Simulation summary

In3GaS4 (I-42m) by GGA-PBE -> calculated energy band gap 0.2 eV
antifluorite Na₂Se by GLLB-SC -> calculated energy band gap 4.8 eV
IrPt₂PdSi₄ (Pm), +3% uniaxial strain along [001] by DFT-LDA -> calculated energy band gap 0.0 eV
WTi₃O₈ (Cmmm) by PET-OMat-S (machine-learned potential) -> volume 11 Å3/atom
ZnO (F-43m) by GGA-PBEsol -> ΔEf -1.5 eV/atom [measured: ZnO (zincite, P63mc): formation enthalpy = -1.805 eV/atom (298 K)]
body-centered tetragonal Sn (I4/mmm), -2.4% biaxial strain in the (110) plane by PET-OMat-S (machine-learned potential) -> strain energy 3.564 meV atom⁻¹, average in-plane stress (tensile positive) -0.828 GPa
Li₂O (Pn3̄m) by PET-OMat-S (machine-learned potential) (remark: without LO-TO splitting) -> ω_max(Γ) 722 1/cm [measured: Li2O (antifluorite, Fm-3m): highest zone-centre phonon = 520 cm⁻¹ (powder, Raman spectroscopy)]
SiSSe (P3m1) by PBE+D3(BJ) -> bulk modulus B0 45 GPa
WMoSe₄ (P6̄m2) by DFT-LDA -> volume 19 Å3/atom
HgAuAlO₄ (R3m) by WC (remark: doubtful: it includes the strain energy of another functional's geometry) -> ΔEf -1.1 eV/atom
hcp Fe by GGA-PBE (remark: doubtful) -> lattice parameter a 2.458 Å, length of lattice vector c 3.887 Å, ρ 9.120 g/cm3, mean nearest-neighbor separation 2.406 Å [measured: Fe (bcc, Im-3m): density = 7.9 g/cm³ (298 K)]
Fe₂PtNi (Cmmm) by PET-OMat-S (machine-learned potential) -> isotropic shear modulus μ (Hill approximation) 96.25 GPa, aggregate Young's modulus Y (VRH) 245.2 GPa, ν_VRH 0.274, isotropic aggregate VP 5.088 km s⁻¹, vt (polycrystal) 2.840 km s⁻¹, ΘD (elastic) 403.4 K
BiCrO3 (P4mm), at 6 GPa by GGA-PBEsol (remark: doubtful) -> N(E) within ~0.2 eV of EF 0.082 states/eV per atom, spin polarization P close to the Fermi level 80.52 %
In₂AlSbAs₂ (I4̄m2) by DFT-LDA (remark: without LO-TO splitting) -> ω_max(Γ) 333 1/cm
GeSi₂O₆ (C2), -3% uniaxial strain along [100] by GGA-PBE -> lattice parameter a 8.538 Å, cell length b 5.024 Å, length of lattice vector c 5.623 Å, ρ 3.096 g/cm3, mean nearest-neighbor separation 1.655 Å, shortest O–neighbor distance in the first coordination shell 1.638 Å
Ga₃AlN₄ (Pm), +1% biaxial strain in the (001) plane by GFN1-xTB (tight binding) -> strain energy 1.569 meV atom⁻¹, average in-plane stress (tensile positive) 1.917 GPa
1T-HfSe₂, +1.6% biaxial strain in the (0001) plane, other dimensions held by GW (G₀W₀@PBE) -> calculated energy band gap 1.1 eV [measured: unstrained HfSe2 (P-3m1): band gap = 1.1 eV]
NbTi5C2N2 (C2) by GFN1-xTB (tight binding) -> volume 11 Å3/atom
heazlewoodite-type Ni₃Se₂, -1.5% biaxial strain in the (0001) plane by r²SCAN -> volume 15 Å3/atom [measured: unstrained Ni3Se2 (R32): volume = 15.21 Å³/atom (diffraction)]
Mg₂SnBr₆, 2D sheet, +0.8% biaxial strain in its plane by GGA-PBEsol -> ionization potential 6.3 eV
AsS (C2/c) by r²SCAN+D3(BJ) -> volume 25 Å3/atom [measured: volume = 25.08 Å³/atom (diffraction)]
PdNiGe₂ (P2₁/c), -1.5% biaxial strain in the (001) plane by SevenNet-0 (machine-learned potential) -> volume 15 Å3/atom
ScBiAl₂O₆ (R3) by GW (G₀W₀@PBEsol) (remark: doubtful: the step to a band edge, which was taken from another method's bands, may not hold here) -> calculated energy band gap 4.4 eV
TiO₂ (P6₂22) by GFN1-xTB (tight binding) -> volume 17 Å3/atom [measured: TiO2 (P42/mnm): volume = 10.41 Å³/atom (diffraction)]
AuCuSn₂ (P6̄m2) by GGA-PBE (remark: without LO-TO splitting) -> ω_max(Γ) 208 1/cm
cubic BaCl₂, +0.5% uniaxial strain along [001] by DFT-LDA (remark: without LO-TO splitting) -> ω_max(Γ) 175 1/cm
Ga₈P₇Sb (Cm) by GGA-PBE -> volume 22 Å3/atom
PbCdSeTe (R3m), +3% uniaxial strain along [11-20], other dimensions held by DFT-LDA -> calculated energy band gap 0.0 eV
SnGeBi₄Te₈ (C2/m) by GGA-PBE -> volume 33 Å3/atom
MoRu (R3̄m) by vdW-DF-cx -> volume 15 Å3/atom
Mo₂Si₅C₇ (R3m) by PET-OMAD-S (machine-learned potential) -> ΔEf 0.0 eV/atom
zinc-blende GaAs (F4̄3m), +1.5% biaxial strain in the (001) plane by GW (G₀W₀@PBE) -> calculated energy band gap 1.1 eV [measured: unstrained GaAs (F-43m): band gap = 1.42 eV (298 K, direct)]